Computed values

Within HSE06@PBE, a sheet of In2TeSe [R3m] (2 layers) (remark: doubtful) is found to have an electron affinity of 4.1 eV.
Within WC, the (110) surface plane of cubic gallium(III) phosphide (film thickness 9.7 Å) is found to have an electron affinity of 4.3 eV. Experiment gives it an electron affinity of 3.74 eV ((110) face, photoemission ionisation energy less the band gap).
Within PBEsol, the (11-20) surface plane of Sn₂GeSeTe₂ [P3m1] (film thickness 8.7 Å) is found to have an electron affinity of 4.0 eV.
Within PBEsol, the (11-20) surface plane of Si₂GeSn [P3m1] (slab thickness 6.1 Å, H-passivated) is found to have an electron affinity of 3.3 eV.